[r2SCAN meta-GGA] In2O3 (C2/m): D_calc = 7.486 g/cm³, average nearest-neighbor distance = 2.139 Å, unit-cell parameter a = 13.70 Å, lattice parameter b = 3.310 Å, unit cell dimension c = 8.315 Å, conventional unit cell angle β = 101.5 °; vs measured: In2O3 (cubic, Ia-3): density 7.18 g/cm³ (298 K)
[rev-vdW-DF2] HfZr2Se3S3 (Cm): formation energy = -1.54 eV/atom
[r2SCAN meta-GGA] ErPt (#62): formation energy = -1.54 eV/atom; vs measured: formation enthalpy -237 kJ/mol (powder, direct synthesis calorimetry)
[HSE06 hybrid DFT] Ca3PbH2 (#63), (110) facet, 13.9 Å slab: EA = 2.76 eV
[r2SCAN meta-GGA] ScCuAgAl3 (#194): volume = 16.8 Å³/atom
[GGA-PBEsol] SrSnO2 (Pmmn) (remark: doubtful): low-frequency dielectric constant = 9.5
[HSE06 hybrid DFT] Hg4Mg8Te7SSe4 (#156) (remark: doubtful: it includes the strain energy of another functional's geometry): mixing enthalpy with respect to P3m1 HgMg2S2Se and P3m1 HgMg2Te2Se = 0.067 meV per atom
[r2SCAN meta-GGA] La3AuGa3Ge2 (#189), (10-10) facet, 18.9 Å slab: average nearest-neighbor distance = 2.810 Å, film thickness measured between the outermost atomic centers = 18.09 Å, smallest interatomic separation = 2.577 Å
[optPBE-vdW] Ba3Au2Zn2P4 (P-3m1): density of states within about 0.4 eV of the Fermi energy = 0.179 states/eV per atom
[r2SCAN meta-GGA] Nb6Fe2CuNi (#42): average nearest-neighbor distance for nickel atoms = 2.228 Å
[HSEsol] Rh6Mg4InGa (#139): calculated band gap = 0.00 eV
[GGA-PBEsol] K3Na2I5 (#71), (010) facet, 10.3 Å slab: specific surface energy = 0.09 J m-2
[GGA-PBEsol] SrCaPtAl (R3m), (11-20) surface, 12.9 Å film: vacuum work function = 3.20 eV
[GGA-PBEsol] CoV (#194): density of states within about 0.4 eV of the Fermi energy = 1.325 states/eV per atom, spin polarization ratio near the Fermi energy = -3.33 %, largest atomic spin magnetic moment = 0.218 Bohr magnetons
[vdW-DF2] InGa2Al3Sb4P2 (#1) (remark: doubtful: it includes the strain energy of another functional's geometry): formation energy = -0.24 eV/atom
[r2SCAN meta-GGA] Sc5SiSe4 (#87), (100) facet, 4.3 Å slab: specific surface energy = 0.96 J m-2